Computed values

Cs$_{2}$CdO$_{2}$ (I4/mmm) by r2SCAN+rVV10 => magnetic moment 0.0 μB/atom
sodium tetrafluoroaluminate (P2$_{1}$/c) by r2SCAN => electronic permittivity 1.86, lowest optical vibration 60 cm⁻¹, highest vibration at Γ, with the longitudinal shift 824 cm⁻¹, polar coupling factor 1/ε∞ − 1/ε0 0.383
Ag3CuCl4 (P-43m) by r2SCAN => density 4.44 g/cm³
hexagonal Co3DyB2 (P6/mmm) by r2SCAN (remark: 4f moments left out) => magnetic moment 0.0 μB/atom [experiment: saturation moment per atom 1.573 μB (magnetization at 4.2 K up to 7 T)]
Nb$_{6}$SnTe (Pm$\bar{3}$) by r2SCAN => density 9.05 g/cm³, energy above competing phases -32 meV/atom, cohesive energy 5.79 eV/atom, states at Fermi level 0.32 per eV per atom
WZ indium phosphide by rev-vdW-DF2 => density 4.65 g/cm³, energy above competing phases 6 meV/atom [experiment: InP (F-43m): density 4.79 g/cm³ (theoretical density)]
KAlP$_{2}$O$_{7}$ (P2$_{1}$/c) by r2SCAN+rVV10 => formation energy -2.8 eV/atom
α-germanium telluride (R3m) by G0W0 with spin-orbit coupling => calculated band gap 0.6 eV [experiment: optical gap 0.8 eV (crystalline, approximate absorption edge, probably Burstein-shifted above the true gap)]
Cs$_{2}$MgBeCl$_{6}$ (Fm$\bar{3}$m) by HSE06 => magnetic moment 0.0 μB/atom
half-Heusler ScNiBi by r2SCAN+rVV10 => magnetic moment 0.0 μB/atom
CaPt$_{2}$As$_{2}$ (P4/nmm) by r2SCAN => highest vibration at Γ, without the longitudinal shift 227 cm⁻¹, lowest optical vibration -55 cm⁻¹
SbAsI6 (R3) by r2SCAN+rVV10 => density 5.08 g/cm³, energy above competing phases 5 meV/atom, cohesive energy 2.10 eV/atom
YB$_{2}$C$_{2}$ (P4/mbm) by r2SCAN+rVV10, from the optical spectrum => plasma energy of the free electrons 5.23 eV
Na9Ga25N25 (P3m1) by r2SCAN (remark: the magnetic order is undecided) => largest atomic moment 0.13 μB, magnetisation 0.01 T, size of the spin polarisation at Fermi level 5 %, lead of parallel spins over the best other order 4 meV per magnetic atom
Y2WO6 (P212121) by r2SCAN+rVV10 => volume 13 Å³/atom [experiment: volume 12.98 Å³/atom (diffraction)]
TiVSi$_{4}$ (F222) by r2SCAN => magnetic moment 0.0 μB/atom